Simulation summary

Zr2VC3 (space group P-3m1, No. 164) by HSE06 -> V/N 11.4 Å³/atom
Zr3S2Se3Te (space group P3m1, No. 156) by r2SCAN+rVV10 -> V/N 25.5 Å³/atom
Cs2CdZnF6 (space group Fm-3m, No. 225) by HSE06 -> V/N 16.7 Å³/atom
AuInS2 (space group I-42d) by TM -> V/N 23.9 Å³/atom
Cd2Hg2Se2STe (space group Pm, No. 6) by vdW-DF2 -> V/N 33.7 Å³/atom
PbO2 (space group I4_1/amd, No. 141), -3% biaxial strain in the (100) plane by GGA-PBEsol -> V/N 15.5 Å³/atom [measured: unstrained PbO2 (P42/mnm): volume 13.87 Å³/atom (diffraction)]
In7PAs6 (space group R3m, No. 160), +1% uniaxial strain along [11-20] by r²SCAN -> V/N 28.2 Å³/atom
CaCo2Ge2 (space group Fmmm, No. 69) by r²SCAN -> V/N 15.9 Å³/atom
SiSn (space group P-6m2) by HSE06 -> V/N 27.0 Å³/atom
AsFCl2 (space group Cm, No. 8), at 4.5 GPa by HSE06+D3(BJ) -> V/N 20.3 Å³/atom
YZr2Au (space group P4mm, No. 99) by r²SCAN -> V/N 23.7 Å³/atom
K4IBrCl2F4 (space group Amm2, No. 38), -1.5% biaxial strain in the (001) plane by GGA-PBEsol -> V/N 23.4 Å³/atom
H8N2IBr (space group P4mm, No. 99) by LDA -> V/N 11.3 Å³/atom
In3AlP2As2 (space group Cm, No. 8) by r²SCAN -> V/N 25.6 Å³/atom
NaGaTe2 (space group I4/mcm) by CAM-B3LYP -> V/N 30.1 Å³/atom
CuGaCl4 (space group I-4, No. 82) by GGA-PBEsol -> V/N 25.2 Å³/atom [measured: CuGaCl4 (P-42c): volume 24.90 Å³/atom (288 K, diffraction)]